{"formula": "ScSnTe", "sg": "No. 129", "xc": "DFT-LDA", "N(E) within ~0.2 eV of E_F [states/eV per atom]": 0.493, "Voigt–Reuss–Hill shear modulus [GPa]": 42.89, "isotropic Young's modulus in the Voigt–Reuss–Hill (VRH) scheme [GPa]": 107.5, "elastic stiffness coefficient c11 [GPa]": 135.2, "elastic stiffness coefficient c12 [GPa]": 60.86, "elastic stiffness coefficient c13 [GPa]": 34.63}
{"formula": "HfZrCu4", "sg": "No. 216", "xc": "WC", "N(E) within ~0.2 eV of E_F [states/eV per atom]": 1.330}
{"formula": "Heusler ScCu2In", "xc": "DFT (PBEsol)", "N(E) within ~0.2 eV of E_F [states/eV per atom]": 0.367, "Fermi-surface average of v_F [10⁵ m/s]": 5.944}
{"formula": "Sc4P3S", "sg": "No. 65", "xc": "rMS-RPBEl", "N(E) within ~0.2 eV of E_F [states/eV per atom]": 0.209}
{"formula": "LaOsSi3", "sg": "No. 107", "case": "ε_biax = -3% in the (001) plane", "xc": "SCAN", "N(E) within ~0.2 eV of E_F [states/eV per atom]": 0.356, "strain energy [meV atom⁻¹]": 25.15, "direction-averaged in-plane stress σ_ip (positive for tension) [GPa]": -7.772}
{"formula": "HfW", "sg": "No. 129", "xc": "HSE12s", "N(E) within ~0.2 eV of E_F [states/eV per atom]": 1.110, "Fermi-surface average of v_F [10⁵ m/s]": 3.329}
{"formula": "NiAl4", "sg": "No. 166", "xc": "HSE06 hybrid DFT", "N(E) within ~0.2 eV of E_F [states/eV per atom]": 0.293}
{"formula": "Ca2CuO3", "sg": "Immm", "case": "-2% biaxial strain in the (100) plane", "xc": "optB88-vdW", "N(E) within ~0.2 eV of E_F [states/eV per atom]": 0.116}
{"formula": "Ga4N3As", "sg": "No. 156", "case": "uniaxial strain ∥ [1-100]: +1.5%", "xc": "HSE06 hybrid DFT", "N(E) within ~0.2 eV of E_F [states/eV per atom]": 0.055, "strain energy [meV atom⁻¹]": 2.057, "stress along the uniaxial loading direction (positive for tension) [GPa]": 3.056}
{"formula": "V3Ru2Ir", "sg": "No. 12", "case": "lattice fixed to that of V3Co2Ir", "xc": "DFT (PBEsol)", "N(E) within ~0.2 eV of E_F [states/eV per atom]": 1.118}
{"formula": "Ag2Cu5", "sg": "I4/mmm", "xc": "DFT (PBEsol)", "N(E) within ~0.2 eV of E_F [states/eV per atom]": 0.296}
{"formula": "TaNiP", "sg": "No. 194", "case": "lattice fixed to that of HfNiP", "xc": "SCAN", "N(E) within ~0.2 eV of E_F [states/eV per atom]": 0.293, "largest atomic spin magnetic moment [μ_B]": 0.000}
{"formula": "TiZn2Si", "sg": "No. 123", "xc": "DFT-LDA", "N(E) within ~0.2 eV of E_F [states/eV per atom]": 0.288, "Fermi-surface average of v_F [10⁵ m/s]": 6.394, "Voigt–Reuss–Hill shear modulus [GPa]": 86.29, "isotropic Young's modulus in the Voigt–Reuss–Hill (VRH) scheme [GPa]": 215.0, "elastic stiffness coefficient c11 [GPa]": 255.4, "elastic stiffness coefficient c12 [GPa]": 91.10}
{"formula": "BaLaGa2Ge2", "sg": "No. 164", "xc": "WC", "N(E) within ~0.2 eV of E_F [states/eV per atom]": 0.444}
{"formula": "Sc4PAsBiSb", "sg": "P2/m", "xc": "rev-vdW-DF2", "N(E) within ~0.2 eV of E_F [states/eV per atom]": 0.231}
{"formula": "niobium carbide", "sg": "No. 221", "xc": "DFT-LDA", "N(E) within ~0.2 eV of E_F [states/eV per atom]": 1.017}
{"formula": "Ti3Mo3Al2", "sg": "Pmm2", "xc": "r2SCAN meta-GGA", "N(E) within ~0.2 eV of E_F [states/eV per atom]": 1.277}
{"formula": "Sr2PdAg", "sg": "No. 123", "xc": "DFT-LDA", "N(E) within ~0.2 eV of E_F [states/eV per atom]": 0.493, "Fermi-surface average of v_F [10⁵ m/s]": 5.733}
{"formula": "ZnMgPtSb", "sg": "No. 216", "xc": "DFT (PBEsol)", "N(E) within ~0.2 eV of E_F [states/eV per atom]": 0.451, "Fermi-surface average of v_F [10⁵ m/s]": 7.579}
{"formula": "YNiSi2", "sg": "No. 38", "xc": "HSE06 hybrid DFT", "N(E) within ~0.2 eV of E_F [states/eV per atom]": 0.345, "Fermi-surface average of v_F [10⁵ m/s]": 4.662}
{"formula": "kagome iron germanide", "case": "[1-100] axis strained by -3.6%, remaining dimensions unchanged", "xc": "WC", "N(E) within ~0.2 eV of E_F [states/eV per atom]": 0.758, "spin polarisation in the vicinity of the Fermi level [%]": -52.13, "largest atomic spin magnetic moment [μ_B]": 1.574, "experiment": "unstrained FeGe (P6/mmm): ordered moment 1.6 μB (single crystal, for Fe, 4.2 K, single-crystal neutron diffraction)"}
{"formula": "W3Zn", "sg": "No. 223", "case": "lattice fixed to that of Nb3Zn", "xc": "r2SCAN meta-GGA", "N(E) within ~0.2 eV of E_F [states/eV per atom]": 0.387}
{"formula": "Ga3AlN2P2", "sg": "No. 156", "case": "uniaxial strain ∥ [11-20]: +0.75%", "xc": "DFT (PBEsol)", "N(E) within ~0.2 eV of E_F [states/eV per atom]": 0.089, "strain energy [meV atom⁻¹]": 0.316, "stress along the uniaxial loading direction (positive for tension) [GPa]": 0.922}
{"formula": "VRh", "sg": "No. 10", "case": "ε_biax = -1% in the (001) plane", "xc": "WC", "N(E) within ~0.2 eV of E_F [states/eV per atom]": 0.729}
{"formula": "Sc2NiAg", "sg": "No. 123", "xc": "r2SCAN meta-GGA", "N(E) within ~0.2 eV of E_F [states/eV per atom]": 0.721, "Fermi-surface average of v_F [10⁵ m/s]": 4.736}
{"formula": "BaGeSb", "sg": "No. 187", "xc": "r²SCAN-L", "remark": "doubtful", "N(E) within ~0.2 eV of E_F [states/eV per atom]": 0.457, "Fermi-surface average of v_F [10⁵ m/s]": 6.291}
{"formula": "Zr2Si2TeSe", "sg": "No. 99", "case": "ε_biax = -2% in the (110) plane", "xc": "HSE06 hybrid DFT", "N(E) within ~0.2 eV of E_F [states/eV per atom]": 0.077, "strain energy [meV atom⁻¹]": 9.459, "direction-averaged in-plane stress σ_ip (positive for tension) [GPa]": -4.067}
{"formula": "CuAg", "sg": "No. 59", "xc": "r²SCAN-L", "N(E) within ~0.2 eV of E_F [states/eV per atom]": 0.319, "Fermi-surface average of v_F [10⁵ m/s]": 10.37}
{"formula": "Rh2PtCu3", "sg": "No. 38", "xc": "DFT (PBEsol)", "N(E) within ~0.2 eV of E_F [states/eV per atom]": 1.168, "Voigt–Reuss–Hill shear modulus [GPa]": 79.30, "isotropic Young's modulus in the Voigt–Reuss–Hill (VRH) scheme [GPa]": 212.7, "Poisson's ratio (Hill)": 0.341, "v_L (polycrystal) [km/s]": 5.070, "transverse sound velocity v_t of the polycrystalline aggregate [km/s]": 2.491}
{"formula": "Y4O", "sg": "No. 221", "xc": "vdW-DF3-opt2", "remark": "doubtful", "N(E) within ~0.2 eV of E_F [states/eV per atom]": 1.119}
{"formula": "BaPd2Sb", "sg": "No. 166", "xc": "WC", "N(E) within ~0.2 eV of E_F [states/eV per atom]": 0.526, "Fermi-surface average of v_F [10⁵ m/s]": 5.137}
{"formula": "BaMg3", "sg": "No. 194", "xc": "DFT (PBEsol)", "N(E) within ~0.2 eV of E_F [states/eV per atom]": 1.067}